Computed values

formula	space group	system	theory	remark	result	experiment
CoNiSn₂	P2₁/m, #11	-	PET-OMat-S (machine-learned potential)	-	lowest zone-center optical phonon frequency (negative if imaginary) 71.11 1/cm	-
CH₇P₇O₄	Pc, #7	at 3 GPa	rVV10	doubtful	mh* (harmonic average over directions) 1.217 mₑ	-
YSeH	P6̄m2, #187	-	MACE-MPA-0+D3(BJ) (machine-learned potential)	-	formation energy -1.59 eV per atom	-
wurtzite AlAs	P63mc	-1% uniaxial strain along [0001]	rSCAN	-	cell volume per atom 22.7 Å³/atom	unstrained AlAs (F-43m): volume = 22.67 Å³/atom (diffraction)
Mg₃MoN₄	Pmn2₁, #31	+0.75% biaxial strain parallel to (010)	PBEsol	-	E_strain 0.750 meV atom⁻¹; half-trace of the in-plane stress tensor (compression negative) 1.362 GPa	-
AmP	Fm-3m	-	PBEsol+SOC	-	computed E_gap 0.00 eV	-
Ti₃SeTe₅	P3m1, #156	+3% shear deformation between [11̄00] and [112̄0]	LDA	-	computed E_gap 0.00 eV	-
Sc₃CoIn₂	P4/mmm, #123	at 15 GPa	PBEsol+SOC	-	magnetic moment 0.00 μB/atom	-
Cu₂CdGeTe₄	I4̄2m, #121	+1.5% shear deformation between [110] and [001]	PBEsol	-	E_strain 0.518 meV atom⁻¹; τ_shear 0.412 GPa	-
K₂VBr₆	Fm3̄m, #225	non-spin-polarized	mBEEF	doubtful: it includes the strain energy of another functional's geometry	energy difference E − EFM (reference initialized as FM) 443.3 meV per V atom	-
Ba₃SnO₄	Amm2, #38	-	WC	-	mh* (harmonic average over directions) 0.637 mₑ	-
Al₂ZrO₅	Cmcm, #63	-	LDA	-	computed smallest valence-to-conduction band gap at the same k-point 4.873 eV	-